Computed values

ordered WS1.5Se0.5 (P3m1, #156)
functional: PBE+D3(BJ)
lattice constant a: 3.184 Å
lattice parameter c: 24.59 Å
ρ_calc: 8.349 g/cm^3
⟨d_NN⟩: 2.430 Å

CoPtNi2 (P2/m)
functional: WC
DOS within ~0.2 eV of E_F: 1.351 states/eV per atom
mean Fermi speed: 2.509 10⁵ m/s
spin polarization near the Fermi level: -70.82 %
largest local magnetic moment (spin contribution): 1.798 Bohr magnetons

S2 Se2 Sn1 Ti1, freestanding sheet
functional: HSE06
remark: doubtful: this k-mesh is coarse for a metal
WF: 5.80 eV

TiN (Fm-3m), on the lattice of HfN
functional: PBE
DOS within ~0.2 eV of E_F: 0.574 states/eV per atom
mean Fermi speed: 5.546 10⁵ m/s
Hill-averaged shear modulus G_H: 95.58 GPa
E_Hill: 220.6 GPa
elastic tensor component C11: 187.8 GPa
elastic tensor component C12: 65.48 GPa
observed: unstrained TiN (cubic, Fm-3m): shear modulus 192 GPa, Young's modulus 370 GPa

hexagonal Gd2O3
functional: PBE
bulk modulus: 134 GPa
observed: Gd2O3 (Ia-3): bulk modulus 125 GPa (powder, equation of state)

S4 Sc2 Zn1, freestanding sheet, cell parameters taken from ZnAl2S4
functional: PW91
DOS within ~0.2 eV of E_F: 0.344 states/eV per atom

B3N2P (Cm)
functional: LDA
average electron effective mass: 0.48 m_0

Bi1 Sb1 Se1 Te2, freestanding sheet
functional: PBEsol
remark: without LO-TO splitting
highest phonon wavenumber at q = 0 (without LO–TO splitting): 181 cm-1

As4 Mg1 Si2 Zn1 (I-4, #82), uniaxially strained by -2.4% along [110]
functional: PBEsol
volume: 22.2 Å³ per atom

Ba1 O3 Ti1 (Amm2, #38), uniaxially strained by +0.75% along [001]
functional: rigid-ion Morse (force field)
remark: doubtful
ΔE vs. the undeformed cell: 0.511 meV/atom
uniaxial stress (+ tensile, − compressive): 1.705 GPa

F1 H1 Sr1 (F-43m, #216), biaxially strained by +1.5% in the (001) plane
functional: LAK
computed electronic band gap: 4.84 eV

NiBr2, sheet, on the lattice of NiCl2
functional: PBE
CBM depth below vacuum: 4.98 eV

O5 Ta2 (Cmmm, #65), uniaxially strained by +3% along [100]
functional: PBEsol
volume: 14.0 Å³ per atom
observed: unstrained O5 Ta2 (Pmmm): volume 12.73 Å³/atom (diffraction)

O2 Sn1 (P3121, #152)
functional: PBE
volume: 18.3 Å³ per atom
observed: O2 Sn1 (P42/mnm): volume 11.92 Å³/atom (diffraction)

Cd3 S2 Se2 Zn1 (P3m1, #156)
functional: PBE
lattice constant a: 4.193 Å
lattice parameter c: 13.76 Å
ρ_calc: 4.951 g/cm^3
⟨d_NN⟩: 2.538 Å

Cr3 Li2 O8 Te1 (P63mc, #186)
functional: PBE+U
largest local magnetic moment (spin contribution): 2.910 Bohr magnetons

CsBaSb4 (Pm)
functional: PBE
shortest Ba–neighbor distance in the first coordination shell: 3.505 Å
distance from Ba to its farthest first-shell neighbor: 4.316 Å

ordered Ge1.5Si1.5N4 (Pm, #6)
functional: PBE
volume: 11.7 Å³ per atom

ordered Ga0.75Al0.25N (Pm, #6), at 4 gigapascals
functional: LDA
average electron effective mass: 0.24 m_0

B2 NiMn (Pm-3m, #221), at 15 gigapascals
functional: PBEsol
lattice constant a: 2.802 Å
ρ_calc: 8.575 g/cm^3
⟨d_NN⟩: 2.427 Å
shortest Mn–neighbor distance in the first coordination shell: 2.427 Å
distance from Mn to its farthest first-shell neighbor: 2.427 Å
change in cell volume: -6.967 %
observed: NiMn (β, cubic, Pm-3m) at ambient pressure: a = 2.97 Å (powder, precipitate isolated from aged Fe-Ni-Mn martensite, X-ray diffraction)

In2AsP (P3m1), +2% biaxial strain in the (0001) plane
functional: r2SCAN
ε_⊥ (normal to the (0001) plane): -1.006 %

ordered CrSe0.5Te0.5 (P4mm, #99)
functional: LDA
total magnetic moment per atom: 0.15 μB per atom

cubic double perovskite Ba2CaOsO6, at 3 gigapascals
functional: TPSS
computed electronic band gap: 0.00 eV

S1 Se1 Sn1 Zn1, freestanding sheet
functional: LDA
remark: doubtful
ionization potential (IP): 5.05 eV